We ran Stillinger-Weber (force field) on Zn5SSe4 (R3m) and found that its cell volume per atom is 22.2 Å^3/atom. When Cd2TeSe (P-4m2) is calculated with LDA, the cell volume per atom is 29.7 Å^3/atom. We ran r²SCAN on Ga2AlPAs2 (P3m1) (biaxial ε∥ = -0.75%, (0001) plane) and found that its cell volume per atom is 21.7 Å^3/atom. We ran vdW-DF-cx on LuAu4 (I4/mmm) and found that its cell volume per atom is 19.6 Å^3/atom. When Al3NiPt4 (I4/mmm) is calculated with r²SCAN, the cell volume per atom is 13.9 Å^3/atom. When ilmenite-type ZnGeO3 is calculated with r2SCAN+D3(BJ)-ATM, the cell volume per atom is 9.8 Å^3/atom. When Ni3N (P6322) (biaxial ε∥ = +2.4%, (10-10) plane) is calculated with r2SCAN+rVV10, the cell volume per atom is 9.7 Å^3/atom. We ran HSE06 on HgCdTe2 (Cm) and found that its cell volume per atom is 35.3 Å^3/atom. When Ti2GaN (P63/mmc) is calculated with PBEsol, the cell volume per atom is 12.7 Å^3/atom. When Au5Li (P4/mmm) is calculated with PBEsol, the cell volume per atom is 16.2 Å^3/atom. We ran PBEsol on vacancy-ordered double perovskite Cs2SnCl6 (Fm-3m) and found that its cell volume per atom is 30.8 Å^3/atom. Measurements on it find a volume of 30.97 Å³/atom (diffraction). We ran HSE06 on Li2RaGeSe4 (I-42m) (biaxial ε∥ = -0.8%, (001) plane) and found that its cell volume per atom is 26.6 Å^3/atom.